Computed values

compound	space group	case	measured	functional	remark	result
RhRuZr₄	P4/mmm	neutral antisite zirconium on the rhodium sublattice, 24 atoms per supercell, pure elements as reference	-	MS1	doubtful: it includes the strain energy of another functional's geometry	defect formation energy 2.67 eV
(001)-oriented ZnSc₂N surface	Cmcm	4.4 Å thick layer	-	DFT-r2SCAN	-	mean distance to the nearest neighbour 2.277 Å; distance between the film's outermost nuclei 2.228 Å; shortest distance between two atoms 2.172 Å
SnCuAg₂	Pm	gold substituting for copper (next to 6 Ag, 2 Cu and 4 Sn), Au doping level: 12.5%	-	DFT-r2SCAN	doubtful	density of states within about 0.4 eV of the Fermi level 0.279 states/eV per atom
Mg2SnSiN4	P21	neutral Mg vacancy (site 2 of 2), 32-atom cell	-	DFT-r2SCAN	-	net spin moment of the cell 2 μB; largest spin moment on one atom 0.546 μB
(010)-oriented Co₂CuSrF₈ surface	Cmmm	10.8 Å thick layer	-	r²SCAN+rVV10	-	electron affinity 5.55 eV
(100)-oriented Au₄LaBa surface	I-4m2	8.4 Å thick layer	-	HISS	-	calculated band gap 0.00 eV
(100)-oriented Ag₂Mg₅Ca surface	Immm	5.4 Å thick layer	-	rMS-RPBEl	-	work function 3.37 eV
TiTe2	P63mc	-	TiTe2 (P-3m1): volume 26.76 Å³/atom (diffraction)	r²SCAN+D3(BJ)	-	volume 27.5 Å³ per atom